First-principles data

PBEsol, at 300 K with vibrations predicts that BaNb2O6 [Pbam] has an atomic volume at 300 K with phonon contributions (PBEsol) of 13.81 Å³ per atom. In the lab, BaNb2O6 (P21/c) shows a volume of 13.86 Å³/atom (diffraction).
PBEsol, at 300 K with vibrations gives LaNiPH2 [P63/mmc] an atomic volume at 300 K with phonon contributions (PBEsol) of 12.00 Å³ per atom.
PBEsol, at 300 K with vibrations gives MoP2 [C2/m] an atomic volume at 300 K with phonon contributions (PBEsol) of 14.41 Å³ per atom.
PBEsol, at 300 K with vibrations gives Zr2TaCN2 [I4/mmm] an atomic volume at 300 K with phonon contributions (PBEsol) of 11.62 Å³ per atom.
PBEsol, at 300 K with vibrations gives Mg2Ir5SiB2 [P4/mbm] an atomic volume at 300 K with phonon contributions (PBEsol) of 12.64 Å³ per atom. In experiments on it, the volume is 12.56 Å³/atom (diffraction).
PBEsol, at 300 K with vibrations predicts that shandite-type Pd3Pb2Se2 has an atomic volume at 300 K with phonon contributions (PBEsol) of 21.24 Å³ per atom.
PBEsol, at 300 K with vibrations predicts that NaZnBi [P4/nmm] has an atomic volume at 300 K with phonon contributions (PBEsol) of 26.20 Å³ per atom.
PBEsol, at 300 K with vibrations gives rock salt ZrP an atomic volume at 300 K with phonon contributions (PBEsol) of 18.10 Å³ per atom. In experiments on it, the volume is 18.30 Å³/atom (diffraction).
PBEsol, at 300 K with vibrations predicts that SrErMg2 [P4/mmm] has an atomic volume at 300 K with phonon contributions (PBEsol) of 30.54 Å³ per atom.
PBEsol, at 300 K with vibrations predicts that TbLuW2C3 [Cm] has an atomic volume at 300 K with phonon contributions (PBEsol) of 14.20 Å³ per atom.
PBEsol, at 300 K with vibrations predicts that Tl3BiTe3 [R3c] has an atomic volume at 300 K with phonon contributions (PBEsol) of 33.44 Å³ per atom.
PBEsol, at 300 K with vibrations predicts that HoB2C2 [P4/mbm] has an atomic volume at 300 K with phonon contributions (PBEsol) of 9.91 Å³ per atom. As measured, HoB2C2 (P4/mbm) has a volume of 10.09 Å³/atom (diffraction).
PBEsol, at 300 K with vibrations gives half-Heusler NbIrSn an atomic volume at 300 K with phonon contributions (PBEsol) of 19.67 Å³ per atom.
PBEsol, at 300 K with vibrations gives HoHf3TaC5 [R3m] an atomic volume at 300 K with phonon contributions (PBEsol) of 12.54 Å³ per atom.
PBEsol, at 300 K with vibrations gives CaCuSb [P-62m] an atomic volume at 300 K with phonon contributions (PBEsol) of 21.71 Å³ per atom. Experimentally, CaCuSb (P63/mmc) has a volume of 23.29 Å³/atom (diffraction).
PBEsol, at 300 K with vibrations predicts that TiP-type ZrAs [P6_3/mmc] has an atomic volume at 300 K with phonon contributions (PBEsol) of 20.02 Å³ per atom. Experimentally, ZrAs (P63/mmc) has a volume of 20.16 Å³/atom (diffraction).
PBEsol, at 300 K with vibrations predicts that Ba2PbBi2 [Immm] has an atomic volume at 300 K with phonon contributions (PBEsol) of 38.16 Å³ per atom.
PBEsol, at 300 K with vibrations predicts that DyTaOs2 [Fm-3m] has an atomic volume at 300 K with phonon contributions (PBEsol) of 17.14 Å³ per atom.
PBEsol, at 300 K with vibrations gives LaYAu [Pnma] an atomic volume at 300 K with phonon contributions (PBEsol) of 27.91 Å³ per atom.
PBEsol, at 300 K with vibrations gives LuNiCd7 [Cmcm] an atomic volume at 300 K with phonon contributions (PBEsol) of 20.12 Å³ per atom.
PBEsol, at 300 K with vibrations predicts that CsBaOs4P4 [P4/mmm] has an atomic volume at 300 K with phonon contributions (PBEsol) of 21.01 Å³ per atom.
PBEsol, at 300 K with vibrations predicts that La2Hg2Cd12Zn3 [C2/m] has an atomic volume at 300 K with phonon contributions (PBEsol) of 21.34 Å³ per atom.
PBEsol, at 300 K with vibrations predicts that Y2PaCH4 [R3m] has an atomic volume at 300 K with phonon contributions (PBEsol) of 12.80 Å³ per atom.
PBEsol, at 300 K with vibrations gives RbHgAs [P6_3/mmc] an atomic volume at 300 K with phonon contributions (PBEsol) of 32.28 Å³ per atom.
PBEsol, at 300 K with vibrations gives ScNi2Ga [Fm-3m] an atomic volume at 300 K with phonon contributions (PBEsol) of 13.41 Å³ per atom. Experiment gives it a volume of 13.67 Å³/atom (diffraction).
PBEsol, at 300 K with vibrations predicts that beta-BeO has an atomic volume at 300 K with phonon contributions (PBEsol) of 7.25 Å³ per atom. Experiment gives BeO (P42/mnm) a volume of 6.97 Å³/atom (diffraction).
PBEsol, at 300 K with vibrations gives skutterudite EuRu4P12 an atomic volume at 300 K with phonon contributions (PBEsol) of 15.26 Å³ per atom.
PBEsol, at 300 K with vibrations predicts that La3GaO [Pm-3m] has an atomic volume at 300 K with phonon contributions (PBEsol) of 24.37 Å³ per atom.
PBEsol, at 300 K with vibrations predicts that LuB4 [P4/mbm] has an atomic volume at 300 K with phonon contributions (PBEsol) of 9.73 Å³ per atom.
PBEsol, at 300 K with vibrations gives Ca4Ir7As6 [Im-3m] an atomic volume at 300 K with phonon contributions (PBEsol) of 16.89 Å³ per atom.
PBEsol, at 300 K with vibrations gives GdFe3B2 [P6/mmm] an atomic volume at 300 K with phonon contributions (PBEsol) of 11.00 Å³ per atom.
PBEsol, at 300 K with vibrations gives KLaO2 [Fd-3m] an atomic volume at 300 K with phonon contributions (PBEsol) of 18.28 Å³ per atom. Experimentally, KLaO2 (R-3m) has a volume of 18.49 Å³/atom (diffraction).